formula, symmetry, measured, functional, volume per atom [A^3/atom]
CaTi2O4, Cmcm, volume = 10.87 Å³/atom (diffraction), r²SCAN, 11
BaLaAlHfO6, F-43m, -, HSEsol, 12
lanthanum lutetium oxide (LaLuO3), Ibca, -, HSE, 16
ThBi2, Pnma, ThBi2 (P4/nmm): volume = 31.27 Å³/atom (diffraction), r²SCAN+rVV10, 32
Ba7Ca8Cu(O2)16, P1, -, PBE0, 15
AgMg3Pd(PO4)3, C2/c, -, r²SCAN+rVV10, 11
wurtz-stannite Cu2MgSiS4, -, "volume = 18.83 Å³/atom (293 K, diffraction)", HSE, 19
Al3O3(PO4), C2, -, r²SCAN, 12
BaNi2P4, Cccm, -, r²SCAN, 17
K5V2O6(O2)3, P1, -, r²SCAN, 17
normal spinel magnesium orthostannate, Fd-3m, -, HSEsol, 11
Ni2Cu4Sn5, C2/c, -, DFT-LDA, 16